Calculated properties

- InAgSe2 (Fdd2, No. 43): r2SCAN0 calculated band gap 1.76 eV [measured: InAgSe2 (chalcopyrite, I-42d): band gap = 1.24 eV]
- C7H4BrNS (P21), at 1.5 GPa: GW (G0W0 from PBEsol) calculated band gap 4.14 eV
- SnMnNa2Se4 (I-4, No. 82), uniaxial strain ∥ [001]: +2.4%, transverse dimensions constant: r²SCAN calculated band gap 1.49 eV
- BiSeBr (P2_1/m, No. 11): MVS calculated band gap 1.91 eV [measured: BiSeBr (Pnma): band gap = 1.5 eV (experimental value quoted from Springer Materials)]
- Zn4MgSSe4 (R3m, No. 160): GW (G0W0 from r2SCAN) calculated band gap 2.86 eV
- Cu2YbBaSe2F2 (P4mm, No. 99), at the lattice parameters of BaEuCu2Se2F2: HSE06 (remark: doubtful: the pseudopotential, basis or grid may have caused an error; 4f levels left out) calculated band gap 2.34 eV
- NbHf2S3Te3 (P3m1, No. 156), biaxially strained by -3% in the (0001) plane: HSE12 calculated band gap 0.00 eV
- BaSe (P6_3/mmc, No. 194): GLLB-SC calculated band gap 3.58 eV [measured: BaSe (NaCl type, Fm-3m): band gap = 3.42 eV (single crystal, 2 K, indirect, X conduction band to Gamma valence band)]
- TeSe3O (P1, No. 1), uniaxial [010] strain of +1.5%: HSE06 calculated band gap 1.78 eV
- Nb6PdGa (Pm-3): LAK calculated band gap 0.00 eV
- Bi3PS3Te3 (Pm, No. 6): HSE06 calculated band gap 0.42 eV
- Sr2Au10AlGa (P-4m2), -2% uniaxial strain along [001]: r²SCAN calculated band gap 0.00 eV
- Cd2Cu2Ba2Te5 (P1, No. 1), under 1 GPa pressure: PBEsol calculated band gap 0.56 eV
- WHfSe4 (P2/m, No. 10), biaxially strained by +2.25% in the (001) plane: HSE06 calculated band gap 0.00 eV
- Bi2S2ICl (P3m1, No. 156), at the lattice parameters of Bi2Se2ICl: r2SCAN-L calculated band gap 1.08 eV
- Co5Pt2Fe3 (P4/mmm, No. 123): LDA+SOC calculated band gap 0.00 eV
- C15H7Cl2N4O2 (P2_1/c, No. 14): r2SCAN+D3(BJ) calculated band gap 0.34 eV
- MgP2O6 (P-31m): HSE06 calculated band gap 8.49 eV
- Ba3Sc2Bi4 (C2/m), -0.75% biaxial strain in the (100) plane: WC calculated band gap 0.37 eV
- cubic K2SnCl6 (Fm-3m), -2% biaxial strain in the (001) plane: HSE06@PBE calculated band gap 3.64 eV
- C2H3P (Cmc2_1, No. 36), at the lattice parameters of C2H3As: LDA calculated band gap 2.89 eV
- CuAl2-type FeGe2: BEEF-vdW calculated band gap 0.00 eV [measured: band gap = 0 eV (metallic, no gap)]
- GaZnLa (Imma, No. 74): r²SCAN calculated band gap 0.00 eV
- C6H2Cl2O4 (P21/c): HSE12s calculated band gap 1.85 eV